DFT results

At the SevenNet-l3i5 (machine-learned potential) level, ReMn5Pt2 (space group P4/mmm) (-1.5% biaxial strain in the (001) plane) (remark: doubtful: it relaxed to a cell whose proportions differ from the given one's by over 8%) shows a volume of 13.5 Å³/atom.

At the PET-OMat-S (machine-learned potential) level, monoclinic GaAl₂N₂Sb (space group #4) shows a shear modulus (Hill average) of 59.86 GPa and a Young's modulus (Hill average) of 152.6 GPa.

According to DFT (PBEsol), tetragonal KLaTiO₄ (space group #129) (at a pressure of 7.5 GPa) (remark: without LO-TO splitting) has a highest zone-center phonon frequency of 897 cm-1.

At the GW (G₀W₀@PBEsol) level, GaAlN2 (space group P3m1) (+1% biaxial strain in the (0001) plane) (remark: doubtful: the step to a band edge, which was taken from another method's bands, may not hold here) shows a calculated band gap of 4.21 eV.

At the PBE+D3(BJ) level, monoclinic TaSnS₂Se₂ (space group #12) shows a formation energy of -0.67 eV/atom.

At the DFT-LDA level, orthorhombic SnZn₂Se₃ (space group #71) shows a volume of 20.8 Å³/atom.

According to PBE+D3(BJ), SiIn (space group P63mc) (remark: doubtful: it includes the strain energy of another functional's geometry) has an energy relative to the I-4m2 structure of 131.8 meV/atom.

At the DFT (PBEsol) level, orthorhombic CO₂ (space group #46) shows a hole mass (harmonic mean over directions) of 2.857 m_e.

According to DFT (PBEsol), monoclinic Ti₂HfO₅ (space group #8) has a density of states within about 0.4 eV of the Fermi level of 0.344 states/eV per atom.

At the DFT (PBE) level, rhombohedral Al₅P₃As₂ (space group #160) shows a lattice constant a of 3.956 Å, a lattice constant c of 48.46 Å, a density of 2.865 g/cm³, a mean distance to the nearest neighbour of 2.406 Å, a shortest distance from As to its first shell of neighbours of 2.445 Å and a longest distance from As to its first shell of neighbours of 2.475 Å.

At the PBE+D3(BJ) level, 3R-MoS2 (space group R3m) (+1% biaxial strain in the (0001) plane, other dimensions held) shows a hole mass (harmonic mean over directions) of 0.653 m_e, an energy relative to the unstrained cell of 2.762 meV/atom and a mean in-plane stress, positive in tension of 2.798 GPa. Experiment gives unstrained MoS2 (2H, P63/mmc) a hole mass of 0.8 m_e (in the basal plane, 20 K, ARPES).

According to r2SCAN meta-GGA, orthorhombic Zr₃TiN₄ (space group #74) has a density of states within about 0.4 eV of the Fermi level of 0.382 states/eV per atom and an energy relative to the P4/mmm order of 0.293 meV/atom.